Li2Mg3As2S (space group P4/mmm), P substituting for S, 1 in 4 | PET-MAD-S 1.6 (machine-learned potential) | ΔE_sub 2.1 eV
alpha-quartz SiO2 (space group No. 152), (0001) facet, 9.1 Å thick film | HSE06+D3(BJ) | calculated smallest valence-to-conduction band gap at the same k-point 5.431 eV [experiment: bulk SiO2 (P42/mnm): optical gap 8.75 eV (single crystal, 290 K, optical absorption threshold)]
RuOsAs4 (space group No. 10), (110) facet, 10.6 Å thick film | PBEsol | vacuum work function 4.9 eV
Bi5SnNa2 (space group No. 139) | PBEsol (remark: doubtful: the cell and its end members may not have kept one structure) | alloy formation enthalpy from the Pm-3m parent compounds NaSn3 and NaBi3 1.383 meV atom⁻¹
Cd4S3Se (space group No. 25), V_Se^{0}, 32-atom supercell, elemental reference states | r2SCAN+D4 (remark: doubtful: it includes the strain energy of another functional's geometry) | E_f 3.1 eV
Zn2HgCdS4 (space group No. 8), (010) facet, 5.9 Å thick film | PBEsol | electron affinity 4.0 eV
NiPdGe2 (space group No. 31), (100) facet, 7.1 Å thick film | MACE-MPA-0 (machine-learned potential) | surface energy σ 1.1 J/m²
ZrHf3S4Se4 (space group No. 156), two-dimensional crystal, N = 2 layers | PBE+D3(BJ) | effective mass of electrons 0.38 m_e
NaCl-type MgTe, (110) facet, 12.5 Å thick film | r2SCAN | ionization potential (IP) 5.0 eV
CuNiCo4 (space group No. 8) | EAM (force field) | bulk elastic modulus 172 GPa
zinc-blende GaAs (space group F-43m), (110) surface, 16.1 Å film | PBEsol | mean nearest-neighbour distance 2.453 Å | vertical distance between the film's topmost and bottommost nuclei 14.58 Å | minimum interatomic distance 2.435 Å
ZnCu (space group No. 166), (11-20) facet, 3.9 Å thick film | r2SCAN | electronic density of states near the Fermi level (within about 0.2 eV) 0.426 states/eV per atom
PbHfSr2O6 (space group No. 123) | PBEsol | ΔEf -2.6 eV per atom
Sn3Ge5S3Se5 (space group Pm), sheet, 2 layers | rev-vdW-DF2 (remark: doubtful) | ionization potential (IP) 4.9 eV
MoW2Si6 (space group No. 21), (001) facet, 13.2 Å thick film | PET-OMAD-S (machine-learned potential) | surface energy σ 1.9 J/m²
Ga3AlN4 (space group No. 8) | MS2 | harmonic average of the effective mass of holes over crystal directions 0.507 m_e
Nb2Si3C5 (space group No. 8) | LDA | electronic density of states near the Fermi level (within about 0.4 eV) 0.490 states/eV per atom
Pd2SrGe2 (space group No. 139), (100) facet, 4.4 Å thick film | r2SCAN | electronic density of states near the Fermi level (within about 0.2 eV) 0.668 states/eV per atom
Ru2PSb (space group No. 31) | PBEsol | electronic density of states near the Fermi level (within about 0.2 eV) 0.545 states/eV per atom
NiAl (space group Cmmm), under -2% of biaxial strain in the (110) plane | PBEsol | electronic density of states near the Fermi level (within about 0.4 eV) 0.421 states/eV per atom
AlTaO4 (space group C2/m), (110) surface, 3.6 Å film | PBE | calculated smallest valence-to-conduction band gap at the same k-point 4.220 eV
MoTeSe, two-dimensional crystal | SCAN (remark: doubtful: it includes the strain energy of another functional's geometry) | mixing enthalpy ΔH_mix with respect to MoTe2 and MoSe2 in the same 2D structure 13.24 meV atom⁻¹
AlGaAs2 (space group No. 156) | SCAN | calculated widest gap in the density of states around EF 1.173 eV | calculated E_LUMO − E_HOMO 1.173 eV
VNbC2 (space group R-3m), neutral Nb vacancy, 28-atom cell | PBEsol | electronic density of states near the Fermi level (within about 0.4 eV) 0.389 states/eV per atom
GeFe2O4 (space group No. 141), In_Ge, site fraction 1/4 | PBEsol | electronic density of states near the Fermi level (within about 0.4 eV) 0.461 states/eV per atom | spin polarization near EF -94.47 % | total magnetic moment per cell 33.01 μ_B | maximum local spin moment 3.632 μ_B
PbCrO4 (space group Cmmm), (010) surface, 13.4 Å film | PBEsol | surface energy σ 0.5 J/m²
MgSb2O6 (space group P42/mnm), Cl substituting for O (site 1 of 2), 1 in 24 | r2SCAN | calculated widest gap in the density of states around EF 1.585 eV | calculated E_LUMO − E_HOMO 0.000 eV [experiment: undoped MgSb2O6 (P42/mnm): optical gap 4.05 eV (the middle of three measurements from 3.86 to 4.3 eV, at an unstated temperature)]
Zn4S2SeTe (space group No. 8), (010) facet, 4.0 Å thick film | HSE06@PBE | ionization potential (IP) 6.5 eV
MoBaAs2O8 (space group No. 12) | SevenNet-l3i5 (machine-learned potential) | Hill shear modulus 26.12 GPa | Hill-averaged Young's modulus 66.75 GPa | highest Γ-point phonon frequency of the simulation cell 875.2 cm^-1 | isotropic Poisson ratio (VRH) 0.278 | aggregate compressional wave velocity VP 4.400 km/s | isotropic aggregate VS 2.440 km/s
Sn3HfO8 (space group No. 21), Sb_Sn (site 2 of 2), site fraction 1/12 | r2SCAN (remark: doubtful: two programs disagree under PBEsol) | ΔE_sub 2.1 eV
Ga3PAs2 (space group No. 44), (010) facet, 6.0 Å thick film | PBE | electron affinity 4.7 eV
TiIrSi2 (space group P21/m), (001) surface, 18.1 Å film | LDA | electronic density of states near the Fermi level (within about 0.2 eV) 0.538 states/eV per atom